- GaIn₃P₂As₂ [C2]: PET-MAD-S 1.6+D3(BJ) (machine-learned potential) volume 25.3 Å³/atom
- Zn₃Se₂Te [I4̄m2], uniaxially strained by +2% along [100]: PBEsol volume 24.4 Å³/atom
- CrMoN2 [P4/mmm]: MACE-MPA-0 (machine-learned potential) volume 9.6 Å³/atom
- NiVLu₂O₆ [R3̄]: PBEsol (remark: doubtful) volume 10.8 Å³/atom
- lithium cyanamide [I4/mmm], (001) in-plane biaxial strain of +1%: PBEsol volume 11.8 Å³/atom [measured: unstrained Li2CN2 (I4/mmm): volume = 11.78 Å³/atom (diffraction)]
- AlIn₂AsSb₂ [F222]: PBEsol volume 24.0 Å³/atom
- HfZr3Ni2Ge2Si2 [Cm], at 10 GPa: r2SCAN volume 15.4 Å³/atom
- Fe₃CrLi₄O₈ [P2/m], (001) in-plane biaxial strain of -2.4%: rigid-ion Morse (force field) volume 8.4 Å³/atom
- Pt₃CoFe₂ [Cmmm], at 10 gigapascals: PET-OMat-S (machine-learned potential) volume 12.6 Å³/atom
- CrGeAl₂ [I4/mmm], at 10 gigapascals: CHGNet 0.3.0 (machine-learned potential) volume 13.4 Å³/atom
- Sc₆Te₂S [C2/m]: PBEsol volume 21.3 Å³/atom
- In₂NaAgS₄ [I4̄2m]: PBEsol volume 24.9 Å³/atom